First-principles data

Within MACE-MPA-0 (machine-learned potential), NNi2Si2Sr (space group I4/mmm) (+1% [100] uniaxial strain) is found to have a wavenumber of the lowest-lying optical phonon at the Brillouin zone centre (negative if imaginary) of 107.1 1/cm.
BaO4Sn3 (space group P-62c) was studied in DD-r2SCANH+SOC, where its computed energy band gap equals 3.16 eV.
Au2K6S3Se (space group R3) was studied in r2SCAN+D3(BJ)-ATM, where its effective mass of electrons equals 0.50 m_0.
ordered PbSe0.5Te0.5 (space group Pmm2) was studied in PET-OMat-S (machine-learned potential), where its volume per atom equals 33.3 A^3/atom.
VFe2ScN (space group P4/mmm) was studied in PET-OMat-S (machine-learned potential), where its Debye temperature from elastic constants equals 442.5 K.
PPd2SnSr (space group I4mm) was studied in HSE06, where its density of states within about 0.2 eV of the Fermi energy equals 0.313 states/eV per atom, its polycrystalline shear modulus in the Voigt-Reuss-Hill approximation equals 34.71 GPa, its Hill-averaged Young's modulus equals 92.09 GPa, its elastic modulus C11 equals 153.3 GPa, its elastic modulus C12 equals 36.94 GPa and its elastic modulus C13 equals 71.05 GPa.
IrMnSnTi (space group F-43m) was studied in PET-OMat-S (machine-learned potential), where its Γ-point frequency of the computational cell's topmost phonon branch equals 279.1 1/cm.
SrHOI (space group P63mc) was studied in PBEsol, where its effective mass of electrons equals 0.32 m_0.
Within HSE06+D3(BJ), ordered SnS1.5Te0.5 (space group P-3m1) (+0.5% biaxial strain parallel to (0001)) is found to have a computed energy band gap of 1.08 eV.
CoNi2Ru3Sc6 (space group I4mm) was studied in PBEsol, where its ΔEf equals -0.52 eV atom⁻¹.
Within PET-MAD-S 1.6 (machine-learned potential), CGa2Ti6 (space group P4/mmm) is found to have a bulk elastic modulus of 123 GPa.
Within HSE06, BaMnAs (space group P4/nmm) (remark: doubtful: it relaxed to a cell whose proportions differ from the given one's by over 8%) is found to have a ΔEf of -0.81 eV atom⁻¹.
BeMn2O3 (space group Imm2) was studied in PET-OMat-S (machine-learned potential) (remark: not the ground state), where its wavenumber of the lowest-lying optical phonon at the Brillouin zone centre (negative if imaginary) equals 121.4 1/cm.
Within LDA, V3InO6 (space group R3) is found to have a net spin moment of 0.60 Bohr magnetons per atom.
Within MS1, Al2Ru (space group Fddd) is found to have a volume per atom of 13.8 A^3/atom.
Within SevenNet-0+D3(BJ) (machine-learned potential), Sc2TaNbO8 (space group P-1) is found to have a ΔEf of -3.15 eV atom⁻¹.
Within r2SCAN, CN5Ti6 (space group P-31m) is found to have a density of states within about 0.4 eV of the Fermi energy of 0.326 states/eV per atom.
Al4As2InN3 (space group R3m) was studied in PBEsol, where its computed energy band gap equals 0.00 eV.
Within vdW-DF-cx, N2TaTi (space group P31m) is found to have a ΔEf of -1.51 eV atom⁻¹.
C3CrSiTa (space group P3m1) was studied in PBEsol+DMFT, where its largest lasting magnetic moment of any d shell in the paramagnetic regime equals 1.682 μB and its largest instantaneous d-shell magnetic moment equals 2.396 μB.
Within AM05, lithium peroxide (space group P-62m) (under 6 GPa pressure) is found to have a computed direct gap Eg,dir of 2.808 eV. In experiments on LiO (P63/mmc) at ambient pressure, the optical gap is 3.0 eV (powder, 295 K, UV/Vis diffuse reflectance).
Within rVV10, Zr6SeS3 (space group Amm2) is found to have a ΔEf of -1.23 eV atom⁻¹.
Within PBEsol, CaGaTi (space group P4/nmm) (in the CaScGa lattice) is found to have a density of states within about 0.2 eV of the Fermi energy of 0.677 states/eV per atom, a direction-averaged Drude plasma frequency of 2.293 eV, a Drude ħω_p (ab-plane component) of 2.570 eV, a free-carrier plasma energy in the c direction of 1.603 eV, an orientationally averaged ρλ figure of merit of 27.47 10⁻¹⁶ Ω m² and a basal-plane resistivity scaling figure of merit (ρ0λ) of 21.55 10⁻¹⁶ Ω m².
Within SevenNet-l3i5 (machine-learned potential), ordered W0.5Mo1.5Ta (space group Cmm2) is found to have a wavenumber of the lowest-lying optical phonon at the Brillouin zone centre (negative if imaginary) of 39.13 1/cm.